Computed values

| Crystal | Space group | System | experiment | Functional | Remark | Result |
|---|---|---|---|---|---|---|
| Ba$_2$MgCd$_4$Al$_3$ | P-4m2, no. 115 | - | - | rev-vdW-DF2 | - | DOS within ~0.2 eV of E$_F$ 0.581 states/eV per atom |
| V$_2$IrNi$_2$Si$_4$ | P3m1, no. 156 | -2% uniaxial strain parallel to [0001] | - | PBEsol+DMFT | - | largest screened d-shell local moment in the paramagnetic phase 0.790 μB; largest instantaneous d-electron local moment 2.084 μB; quasiparticle mass renormalization 1.625 |
| gamma-glycine (C$_2$H$_5$NO$_2$) | - | external pressure of 2 GPa | C2H5NO2 (P31) at ambient pressure: a = 7.017, c = 5.489 Å (173 K, diffraction) | HSE06+D3 | - | lattice parameter a 6.808 angstrom; lattice parameter c 5.395 angstrom; ρ 1.727 g/cm3; mean nearest-neighbor separation 1.117 angstrom; shortest H–neighbor distance in the first coordination shell 1.032 angstrom; longest H–X distance (X = first-shell neighbor) 1.089 angstrom |
| hexagonal tricobalt nitride | - | -0.5% (11-20) biaxial strain | - | r2SCAN | - | DOS within ~0.2 eV of E$_F$ 0.927 states/eV per atom; DOS spin polarization near E$_F$ -67.27 %; highest spin moment of any atom 1.308 μB |
| YSc$_2$In$_2$N$_5$ | R3m, no. 160 | +2.25% uniaxial strain parallel to [0001] | - | r2SCAN | - | lattice parameter a 3.297 angstrom; lattice parameter c 40.64 angstrom; ρ 6.232 g/cm3; mean nearest-neighbor separation 2.315 angstrom; shortest Sc–neighbor distance in the first coordination shell 2.278 angstrom; longest Sc–X distance (X = first-shell neighbor) 2.322 angstrom |
| SnAg3Au3In5 | P3m1 | - | - | N12 | doubtful | DOS within ~0.4 eV of E$_F$ 0.401 states/eV per atom |
| fcc Ar | Fm-3m | - | band gap = 14.2 eV (fcc) | HSE06+D3 | - | calculated direct gap E$_g$,dir 10.19 eV |
| CaPtAl$_2$ | Cmcm, no. 63 | - | - | r2SCAN | doubtful: it includes the strain energy of another functional's geometry | formation enthalpy -0.94 eV per atom |
| Sn$_2$VSe$_4$Te$_2$ | P3m1, no. 156 | - | - | LAK | - | DOS within ~0.2 eV of E$_F$ 0.549 states/eV per atom |
| RbCdCO$_3$F | P-6m2, no. 187 | using the KCdCO$_3$F cell parameters | unstrained RbCdCO3F (P-6m2): optical gap = 5.05 eV (powder, diffuse reflectance) | HSE06@PBE | - | calculated E$_g$ 3.74 eV |
| C$_2$H$_6$Zn | P2$_1$/c, no. 14 | external pressure of 4 GPa | - | HSE06+D3 | doubtful | harmonic average of the effective mass of holes over crystal directions 1.578 m_e |
| η-AuSn4 | Ccce | +3% uniaxial strain along [010] | - | mBEEF | - | DOS within ~0.2 eV of E$_F$ 0.432 states/eV per atom |
| C$_{12}$H$_{14}$N$_2$O$_2$Te$_4$ | P2$_1$/c, no. 14 | - | - | rVV10 | - | calculated direct gap E$_g$,dir 0.404 eV |
| Cr$_2$Co$_3$Ir$_3$ | Fmmm, no. 69 | +2.25% uniaxial strain parallel to [100] | - | PBEsol | doubtful | magnetic moment 0.08 μB per atom |
| RbLiMoO4 | P63 | - | - | WC | doubtful: it includes the strain energy of another functional's geometry | formation enthalpy -2.16 eV per atom |
| C$_3$H$_5$NSe$_2$ | P-1, no. 2 | using the C$_3$H$_5$NS$_2$ cell parameters | - | HSE06+D3(BJ) | - | calculated direct gap E$_g$,dir 3.032 eV |